Computed values

[GW (G0W0 from r²SCAN)] P (Amm2), neutral P vacancy (site 3 of 4), 24-atom cell: calculated widest gap near the Fermi level = 0.671 eV, calculated gap between filled and empty levels = 0.480 eV; vs observed: undoped P (black phosphorus): band gap = 0.3 eV (layered)
[DD-RSH-CAM] MgZn2Te3 (I-4m2): calculated widest gap near the Fermi level = 2.824 eV, calculated gap between filled and empty levels = 2.824 eV
[HSE06] pyrochlore Lu2Sn2O7, La-for-Lu substitution, on 1 of 8 sublattice sites: calculated widest gap near the Fermi level = 4.413 eV, calculated gap between filled and empty levels = 4.413 eV
[r²SCAN+D3(BJ)-ATM] In2SiO5 (P-1), neutral Si interstitial, supercell size: 32 atoms: calculated widest gap near the Fermi level = 1.240 eV, calculated gap between filled and empty levels = 1.240 eV
[LDA+U] CdI2-type NiO2, Hf-for-Ni substitution, on 1 of 9 sublattice sites: calculated widest gap near the Fermi level = 0.738 eV, calculated gap between filled and empty levels = 0.738 eV
[PBEsol] Ruddlesden-Popper Sr2TiO4, Na-for-Sr substitution, on 1 of 10 sublattice sites (remark: doubtful: the moment doesn't fit the electron count, so bands are partly filled on this k-mesh): calculated widest gap near the Fermi level = 2.062 eV, calculated gap between filled and empty levels = 0.000 eV; vs observed: undoped Sr2TiO4 (I4/mmm): band gap = 3.52 eV (powder, 295 K, diffuse reflectance)
[DD-RSH-CAM+SOC] Hf2SnGeO8 (P2/m): calculated widest gap near the Fermi level = 5.181 eV, calculated gap between filled and empty levels = 5.181 eV
[r2SCAN] Cd3PI3 (Pm), Ga-for-Cd substitution (site 2 of 3), on 1 of 12 sublattice sites: calculated widest gap near the Fermi level = 1.044 eV, calculated gap between filled and empty levels = 0.399 eV
[LDA] KClF6 (R-3), Br-for-Cl substitution, on 1 of 4 sublattice sites: calculated widest gap near the Fermi level = 3.297 eV, calculated gap between filled and empty levels = 3.297 eV
[HSE06] RbKS (Pnma), Se-for-S substitution, on 1 of 8 sublattice sites: calculated widest gap near the Fermi level = 3.173 eV, calculated gap between filled and empty levels = 3.173 eV
[DSH] calcite-type YbBO3, Ga-for-B substitution, on 1 of 8 sublattice sites (remark: 4f levels left out): calculated widest gap near the Fermi level = 8.268 eV, calculated gap between filled and empty levels = 8.268 eV
[r2SCAN] MgCd2Se3 (Cm), S-for-Se substitution (site 2 of 6), on 1 of 12 sublattice sites: calculated widest gap near the Fermi level = 1.613 eV, calculated gap between filled and empty levels = 1.613 eV
[r²SCANh] cubic BaSi2, Re-for-Si substitution, on 1 of 16 sublattice sites (remark: doubtful: a hybrid seldom loses a moment, so this one has probably kept a false state from its start): calculated widest gap near the Fermi level = 0.512 eV, calculated gap between filled and empty levels = 0.000 eV, net spin moment of the cell = 0.000 μB, largest spin moment on one atom = 0.001 μB; vs observed: undoped BaSi2 (phase not stated): band gap = 1.3 eV (indirect, approximate)
[HSE06] In2Ga5PAs6 (R3m): calculated widest gap near the Fermi level = 0.706 eV, calculated gap between filled and empty levels = 0.706 eV
[revM06] wurtzite ZnS (P63mc), C substituting for Zn, 1 in 24 (remark: doubtful): calculated widest gap near the Fermi level = 2.888 eV; vs observed: undoped ZnS (2H, P63mc): band gap = 3.91 eV (2 K, gap at Gamma)
[r2SCAN] Pb5Sn3SSe7 (Pm): calculated widest gap near the Fermi level = 0.322 eV, calculated gap between filled and empty levels = 0.322 eV